Calculated properties

| compound | space group | case | method | remark | result | experimental value |
|---|---|---|---|---|---|---|
| beta-Si$_3$N$_4$ | - | +3% uniaxial strain along [11-20] | PBE0@PBE | - | calculated smallest direct gap 6.688 eV | unstrained Si3N4 (γ, spinel, Fd-3m): band gap = 5.05 eV (direct) |
| Pb$_2$MnFeO$_6$ | P4/mmm, no. 123 | - | PBEsol | - | energy of formation -1.3 eV per atom | - |
| Sr$_2$CaGa$_3$Sn$_3$H$_3$ | R3, no. 146 | - | PET-OMat-S+D3(BJ) (machine-learned potential) | without LO-TO splitting | top optical phonon 1242 cm⁻¹ | - |
| MnSnN$_2$ | P3m1, no. 156 | - | rev-vdW-DF2 | - | volume 15 Å³ per atom | - |
| Co3S4 | Fd-3m | -1% biaxial strain in the (001) plane | PBE | - | volume 14 Å³ per atom | unstrained Co3S4 (Fd-3m): volume = 14.91 Å³/atom (diffraction) |
| orthorhombic ZnSiN$_2$ | Pna2$_1$, no. 33 | - | PBE | - | lattice constant a 5.290 Å; lattice constant b 6.312 Å; lattice constant c 5.077 Å; density 4.760 g/cm³; mean distance to the nearest neighbour 1.831 Å | a = 5.246, b = 6.28, c = 5.022 Å (powder XRD, on the paper's own axes) |
| Ti$_2$TaCu$_3$ | P3m1, no. 156 | at 10 GPa | PET-MAD-S 1.6 (machine-learned potential) | - | volume 14 Å³ per atom | - |
| Pb$_2$NbTiO$_6$ | P4/mmm, no. 123 | +3% uniaxial strain along [110] | r²SCAN | - | density of states within about 0.2 eV of the Fermi level 0.239 states/eV per atom; spin polarisation near the Fermi level 25.51 %; largest spin moment on one atom 0.396 μB | - |
| Zr4Al2SbP | Pm | -1.5% biaxial strain in the (001) plane | PBEsol | - | lattice constant a 5.353 Å; lattice constant b 3.827 Å; lattice constant c 7.369 Å; density 6.288 g/cm³; mean distance to the nearest neighbour 2.646 Å; shortest distance from P to its first shell of neighbours 2.478 Å | - |
| hcp Cd | - | -1% biaxial strain in the (0001) plane | MACE-MPA-0 (machine-learned potential) | - | energy relative to the unstrained cell 1.169 meV/atom; mean in-plane stress, positive in tension -0.861 GPa | - |
| B$_2$SbAs | P$\bar{4}$m2, no. 115 | - | PBE | doubtful | mean electron mass 0.32 electron masses | - |
| GaAl4Sb5 | Imm2 | - | PBEsol | - | volume 29 Å³ per atom | - |
| ordered AlSe$_{0.5}$S$_{0.5}$ | R3m, no. 160 | - | PET-OMat-S+D3(BJ) (machine-learned potential) | - | volume 23 Å³ per atom | - |
| half-Heusler NbFeBi | - | - | PET-OMat-S (machine-learned potential) | - | lowest optical phonon at the zone centre (negative if imaginary) 175.1 cm⁻¹ | - |
| InAlSb2 | P3m1 | +1% biaxial strain in the (0001) plane, other dimensions held | PBE | - | calculated band gap 0.4 eV | - |
| In$_3$Al$_2$GaP$_3$As$_3$ | Cm, no. 8 | -1% uniaxial strain along [001] | PET-OMat-S (machine-learned potential) | - | volume 25 Å³ per atom | - |
| cubic SrTiO3 | Pm-3m | - | GW (G0W0 from LDA) | - | calculated band gap 3.5 eV | band gap = 3.2 eV (powder, photoelectrochemical photocurrent spectrum) |
| La2HgGeO6 | P4/mmm | - | PBEsol | - | energy of formation -1.9 eV per atom | - |
| YN | Fm$\bar{3}$m, no. 225 | on the lattice of LuN | PBEsol | - | density of states within about 0.2 eV of the Fermi level 0.033 states/eV per atom | - |
| elpasolite Cs$_2$LiYCl$_6$ | Fm$\bar{3}$m, no. 225 | - | PBE | - | lowest optical phonon at the zone centre (negative if imaginary) 43.89 cm⁻¹; mean electronic relative permittivity 2.877; long-wavelength refractive index (mean over directions) 1.696; birefringence (extraordinary less ordinary index) 0.000 | refractive index = 1.81 (at 305 nm) |
| ordered Cs$_{0.5}$K$_{0.5}$F | P4/mmm, no. 123 | - | PBEsol | - | lowest optical phonon at the zone centre (negative if imaginary) -29.27 cm⁻¹ | - |
| RuAl$_2$ | P4/mmm, no. 123 | - | PBEsol | - | volume 17 Å³ per atom | - |
| MnCoNi$_4$Al$_4$ | P4mm, no. 99 | - | SevenNet-0 (machine-learned potential) | - | volume 12 Å³ per atom | - |
| ZrTi$_2$N$_3$ | Fmmm, no. 69 | - | PBEsol | - | volume 10 Å³ per atom | - |
| HfN | P6$_3$/mmc, no. 194 | - | PBEsol | - | bulk modulus 286 GPa | HfN (rock salt, Fm-3m): bulk modulus = 306 GPa |
| lonsdaleite (C) | P63/mmc | -0.8% biaxial strain in the (0001) plane | PBE | - | hole mass (harmonic mean over directions) 0.459 m_e; energy relative to the unstrained cell 3.109 meV/atom; mean in-plane stress, positive in tension -10.63 GPa | C (diamond, Fd-3m): hole mass = 1.1 m_e (single crystal, 1e+16 carriers per cm³, 300 K, type IIb, p-type, optical) |
| CsBrF | I4/mmm, no. 139 | - | PBE | - | mean electron mass 1.50 electron masses | - |
| InBAs$_2$ | P3m1, no. 156 | on the lattice of InBP2 | SCAN | - | density of states within about 0.2 eV of the Fermi level 0.178 states/eV per atom; mean Fermi velocity 4.761 10⁵ m/s | - |
| YInGa2Al2P6 | Cm | -2.4% biaxial strain in the (010) plane, other dimensions held | HSE06@PBE | - | calculated band gap 2.0 eV | - |
| AlBNAs | P$\bar{6}$m2, no. 187 | at 0.5 GPa | PBE+D3(BJ) | - | volume 16 Å³ per atom | - |
| MgTl$_2$FeF$_7$ | Imma, no. 74 | - | PBE+U | - | energy of formation -2.8 eV per atom | - |
| K$_2$MnPI | Ima2, no. 46 | spins alternating (110) planes | HSE06 | - | calculated band gap 1.9 eV | - |